Calculated properties

Within optB88-vdW, NiMn<sub>2</sub>Cr in P4/mmm, tetragonal (remark: doubtful: the average over energy may be far from the value at the Fermi level itself, and can even change the other way) is found to have a spin polarization P close to the Fermi level of -29.75 %. A (101)-cut slab of Al<sub>5</sub>Cu<sub>2</sub> (ca. 8 Å thick, outermost copper exchanged for cobalt) was studied in PBEsol, where its spin polarization P close to the Fermi level equals -31.50 %. a Cu3Au-type Pd<sub>3</sub>Mn(1 1 1) slab (11.1 Å thick layer) was studied in HISS, where its spin polarization P close to the Fermi level equals -4.85 % and its largest atomic spin magnetic moment equals 4.604 μ_B. Within r2SCAN, the (100) surface of CoGaGe in P4/nmm (7.8 Å film) (remark: doubtful) is found to have a spin polarization P close to the Fermi level of -12.27 %. In the lab, SmN (Fm-3m) shows an ordered moment of 0.035 μB (for Sm). SmN in Fm-3m was studied in r2SCAN, where its spin polarization P close to the Fermi level equals 99.90 % and its largest atomic spin magnetic moment equals 5.020 μ_B. Within r2SCAN, the (100) surface of YCo2P2 in P4/nmm (3.9 Å film) (remark: doubtful) is found to have a spin polarization P close to the Fermi level of -4.80 %. Within PBEsol, a NiPdPtFe(1 0 0) slab in I-4m2, tetragonal (5.7 Å thick layer) (remark: doubtful) is found to have a spin polarization P close to the Fermi level of -68.47 %. a NiPd<sub>3</sub>Fe<sub>4</sub>(0 1 0) slab in C2/m, monoclinic (6.8 Å thick layer) was studied in r2SCAN (remark: doubtful), where its spin polarization P close to the Fermi level equals -60.15 %. Within r2SCAN, a neutral vanadium-site vacancy (v<sub>V</sub>) in VO (vanadium monoxide) in P4/nmm, tetragonal (32-atom simulation cell) (remark: doubtful) is found to have a spin polarization P close to the Fermi level of 80.55 %, a total magnetization of the cell of 11 μ_B and a largest atomic spin magnetic moment of 2.017 μ_B. Within PBEsol, a C14 Laves phase EuMg<sub>2</sub>(10-10) slab (5.4 Å thick layer) is found to have a spin polarization P close to the Fermi level of 26.92 % and a largest atomic spin magnetic moment of 7.070 μ_B. Within r2SCAN, the (100) surface of VGa3 in I4/mmm (3.7 Å film) (remark: doubtful) is found to have a spin polarization P close to the Fermi level of -2.43 %. Within HSE06, S incorporated on the O sublattice (S<sub>O</sub>) in AuCuO<sub>2</sub> in P6<sub>3</sub>/mmc, hexagonal (substituted fraction x = 1/16) (remark: doubtful: the cells may be in different spin or electronic states, so their differences needn't come from the stated change) is found to have a spin polarization P close to the Fermi level of -15.89 % and a total magnetization of the cell of 14.22 μ_B. an Au<sub>6</sub>Pd<sub>2</sub>Cr(0 1 0) slab in C2/m, monoclinic (6.0 Å thick layer) was studied in HSE06 (remark: not the ground state; doubtful), where its spin polarization P close to the Fermi level equals 5.89 %. Within r2SCAN, Fe<sub>2</sub>O<sub>3</sub> (ferric oxide) in R-3c, rhombohedral (remark: doubtful) is found to have a spin polarization P close to the Fermi level of -97.53 %. Fe incorporated on the Ni sublattice (Fe<sub>Ni</sub>) in Ni<sub>2</sub>As in Fm-3m, cubic (substituted fraction x = 1/16) was studied in LDA (remark: doubtful), where its spin polarization P close to the Fermi level equals 1.45 % and its total magnetization of the cell equals 1.187 μ_B. a SnCdEu(10-10) slab in P6<sub>3</sub>mc, hexagonal (8.5 Å thick layer) was studied in r2SCAN, where its spin polarization P close to the Fermi level equals 76.75 % and its largest atomic spin magnetic moment equals 6.560 μ_B. Within r2SCAN+rVV10, an isolated sheet of CoSeBr in Pmmn, orthorhombic (1 monolayer) (remark: doubtful) is found to have a spin polarization P close to the Fermi level of 33.85 %. Within r2SCAN+rVV10, the (11-20) surface of CoCu2Al4 in R-3m (5.5 Å film) (remark: doubtful) is found to have a spin polarization P close to the Fermi level of -2.80 %. Within HSE06, an Ir<sub>3</sub>VTi<sub>4</sub>(1 0 0) slab in I4/mmm, tetragonal (4.3 Å thick layer) is found to have a spin polarization P close to the Fermi level of -23.97 % and a largest atomic spin magnetic moment of 2.685 μ_B. Within r2SCAN, a (11-20) film of PtNiO2 (about 7 Å thick (on the ordered crystal's own axes)) (remark: not the ground state; doubtful) is found to have a spin polarization P close to the Fermi level of 67.28 %. A neutral Ni vacancy in Ni4AuIn in F-43m (24-atom cell) was studied in HSE06 (remark: doubtful), where its spin polarization P close to the Fermi level equals -25.60 % and its total magnetization of the cell equals 8.966 μ_B. Within r2SCAN+rVV10, P incorporated on the S sublattice (P<sub>S</sub>) (site 4 of 4) in VWTa<sub>2</sub>S<sub>8</sub> in P-6m2, hexagonal (substituted fraction x = 1/24) (remark: doubtful) is found to have a spin polarization P close to the Fermi level of -15.11 % and a total magnetization of the cell of 6.547 μ_B. Within PBEsol, a hcp nickel(11-20) slab (3.7 Å thick layer) is found to have a spin polarization P close to the Fermi level of -78.62 % and a largest atomic spin magnetic moment of 0.834 μ_B. Within r2SCAN, Ti substituting for Sn in Ag2InSnTe4 in I-42m (1 in 4) is found to have a spin polarization P close to the Fermi level of 11.76 %. double perovskite barium dysprosium niobate was studied in PBEsol, where its spin polarization P close to the Fermi level equals -99.90 % and its largest atomic spin magnetic moment equals 4.831 μ_B. a Ni<sub>3</sub>Fe<sub>2</sub>Mn(1 1 0) slab in C2/m, monoclinic (9.3 Å thick layer) was studied in PBEsol (remark: doubtful: the cells may be in different spin or electronic states, so their differences needn't come from the stated change), where its spin polarization P close to the Fermi level equals -41.54 % and its largest atomic spin magnetic moment equals 3.292 μ_B. Ru incorporated on the Co sublattice (Ru<sub>Co</sub>) (site 2 of 3) in Co<sub>3</sub>Yb in R-3m, rhombohedral (x_Ru = 11.1%) was studied in PBEsol, where its spin polarization P close to the Fermi level equals -50.87 % and its largest atomic spin magnetic moment equals 1.645 μ_B. Within r2SCAN+rVV10, I incorporated on the Te sublattice (I<sub>Te</sub>) (3-fold site) in MnLaOTe<sub>2</sub> in C2/m, monoclinic (substituted fraction x = 1/12) (remark: not the ground state; doubtful: the average over energy may be far from the value at the Fermi level itself, and can even change the other way) is found to have a spin polarization P close to the Fermi level of 68.69 %. A neutral Co-on-Al antisite in Sc2Co3Al in R-3m (24-atom cell) was studied in r2SCAN, where its spin polarization P close to the Fermi level equals -29.44 %, its total magnetization of the cell equals 10.42 μ_B and its largest atomic spin magnetic moment equals 1.647 μ_B. Within r2SCAN, Fe incorporated on the Cr sublattice (Fe<sub>Cr</sub>) in CrTiHf<sub>2</sub>N<sub>4</sub> in I-4m2, tetragonal (substituted fraction x = 1/4) is found to have a spin polarization P close to the Fermi level of 8.97 %. Within r2SCAN, Fe<sub>3</sub>Sr<sub>4</sub>LiO<sub>12</sub> in Im-3m, cubic (remark: doubtful) is found to have a spin polarization P close to the Fermi level of -25.41 %. The (101) surface of Co2CuAl3 in P4/mmm (8.1 Å film) was studied in r2SCAN, where its spin polarization P close to the Fermi level equals 13.71 % and its largest atomic spin magnetic moment equals 1.575 μ_B.